Computed values

InGa5P6 in P3m1 / r²SCAN (remark: without LO-TO splitting) / highest phonon wavenumber at q = 0 (without LO–TO splitting): 390 cm⁻¹
In₂GaTe₂Se in P-3m1 / GGA-PBEsol (remark: doubtful) / density of electronic states g(E) within roughly 0.2 eV on either side of the Fermi level: 0.403 states/eV per atom
InGa₅Bi₆ in P3m1 / r²SCAN / formation energy from the elements: 0.0 eV per atom
NbMoSi4 in C2/m / rev-vdW-DF2 / calculated band gap: 0.0 eV
1T-VS2 in P-3m1, +2.4% uniaxial strain along [11-20] / r²SCAN / density of electronic states g(E) within roughly 0.2 eV on either side of the Fermi level: 0.348 states/eV per atom / mean Fermi velocity ⟨v_F⟩: 1.461 10⁵ m/s / degree of spin polarisation around E_F: 86.96 % / largest local spin magnetic moment μ_spin: 1.126 μB
SnSc4Te7 in P-3m1 / OFR2 / calculated lowest direct bandgap: 0.824 eV
Hf₂TiIr₉ in P-3m1 / GGA-PBEsol / formation energy from the elements: -0.8 eV per atom
gallium phosphide in Pa-3 / r²SCAN / wavenumber of the lowest-lying optical phonon at the Brillouin zone centre (negative if imaginary): 95.06 cm⁻¹ / average lattice thermal conductivity at 300 K: 30.60 W m-1 K-1 / κ_l,avg (300 K, no isotope scattering): 31.50 W m-1 K-1; vs observed: GaP (F-43m): thermal conductivity = 75.2 W/(m K) (300 K)
InGaSSe in R3m, (0001) plane strained biaxially by -1% / r²SCAN+D3(BJ) / cell volume per atom: 25 Å3/atom
SnSe in Fmm2, at 2 GPa / rev-vdW-DF2 / cell volume per atom: 27 Å3/atom; vs observed: SnSe (Fm-3m) at ambient pressure: volume = 27.27 Å³/atom (diffraction)
monoclinic hafnium oxide, pressure: 6 GPa / DFT-LDA / cell volume per atom: 11 Å3/atom; vs observed: HfO2 (P21/c) at ambient pressure: volume = 11.53 Å³/atom (diffraction)
fluorite-type PtSn₂, (110) plane strained biaxially by -1.2% / HSE / calculated band gap: 0.0 eV
Sn₂SiGe₃ in P3m1 / HSE / density of electronic states g(E) within roughly 0.2 eV on either side of the Fermi level: 0.021 states/eV per atom
BaSnN₂ in P4/nmm / MS-B86bl / cell volume per atom: 18 Å3/atom
BiSbS₂O₆F₂ in Pm / optPBE-vdW / cell volume per atom: 17 Å3/atom
Cu2InAlS2Se2 in P1 / TM / conduction-band effective mass: 0.14 m_e
CaAuC₂ in Amm2 / rev-vdW-DF2 (remark: doubtful: it includes the strain energy of another functional's geometry) / formation energy from the elements: 0.2 eV per atom
BePbPAs in I2₁2₁2₁ / r²SCAN / cell volume per atom: 22 Å3/atom
Ca₂Rh₃Co in R-3m / GGA-PBEsol / density of electronic states g(E) within roughly 0.2 eV on either side of the Fermi level: 1.048 states/eV per atom / degree of spin polarisation around E_F: -35.77 % / shear modulus (VRH average): 50.48 GPa / Young's modulus (Voigt–Reuss–Hill average): 134.1 GPa / elastic stiffness coefficient c11: 212.6 GPa / elastic stiffness coefficient c12: 91.97 GPa
MoPt2Au in P4/mmm / HSE / calculated band gap: 0.0 eV
Ti₂Au₂InGa₃ in Fmmm / r²SCAN / mean separation ⟨d⟩ between gallium and its 12 closest neighbors: 2.874 angstrom
CaPtSi in P4/nmm / GAM / formation energy from the elements: -0.5 eV per atom
cesium zirconium chloride in P-3m1 / PET-OMAD-S (machine-learned potential) / wavenumber of the lowest-lying optical phonon at the Brillouin zone centre (negative if imaginary): 41.85 cm⁻¹
indium antimonide-IV in Cmcm, uniaxial strain ε = -1.2% along [001] / r²SCAN-L (remark: doubtful: it relaxed to a cell whose proportions differ from the given one's by over 8%) / density of electronic states g(E) within roughly 0.4 eV on either side of the Fermi level: 0.400 states/eV per atom / E_strained − E_unstrained: -0.076 meV per atom / uniaxial stress (tension positive): -0.505 GPa